Mn2Ti Laves phase; revPBE; formation enthalpy -0.25 eV per atom [measured: formation enthalpy = -87 kJ/mol (give or take 0.023, at 298 K, by drop calorimetry)]
Ba2V4Te3O18 (C2/c); LAK; formation enthalpy -2.31 eV per atom
defect chalcopyrite ZnGa2S4 (I-4), on the r2SCAN structure; DD-r²SCANH with spin-orbit coupling; calculated Eg 4.07 eV
zircon-type yttrium chromate(V); B3LYP; cell parameter a 7.167 Å; length of lattice vector c 6.276 Å [measured: a = 7.112, c = 6.251 Å (diffraction)]
KSi2P3 (C2/c); r²SCAN0; calculated Eg 2.48 eV
B2 cesium bromide, on the r2SCAN+rVV10 structure; PBEsol-1/2; calculated smallest direct gap 6.59 eV [measured: band gap = 7.3 eV (CsCl type, mostly low-temperature values)]
marcasite-type RuSb2 (Pnnm), on the r2SCAN structure; HLE17; calculated smallest direct gap 0.40 eV [measured: smallest direct gap = 0.79 eV (orthorhombic marcasite-type, single crystal, along c, infrared reflectivity)]
orthorhombic molybdenum trioxide, on the r2SCAN+rVV10 structure; HSE06 with spin-orbit coupling; calculated smallest direct gap 4.23 eV [measured: MoO3 (orthorhombic alpha-MoO3, Pnma): smallest direct gap = 3.2 eV (nanostructure, diffuse reflectance spectroscopy)]
NbS2Cl2 (C2/m); r2SCAN meta-GGA; cell parameter a 6.316 Å; unit-cell edge length b 11.147 Å; length of lattice vector c 7.000 Å; lattice parameter β 110.61 degrees [measured: a = 6.278, b = 11.091, c = 6.693 Å (crystal structure determination, on the paper's own axes)]
Mg10Si3O14(OH)4 (Pnn2); B3LYP; calculated Eg 7.38 eV
MnWO4 (P2/c); revPBE+D3 (remark: D3 may have made this false); formation enthalpy -1.94 eV per atom [measured: formation enthalpy = -1305 kJ/mol, or -2.254 eV/atom (monoclinic, 298 K)]
scheelite strontium tungstate; r²SCAN+rVV10; atomization energy per atom 6.55 eV per atom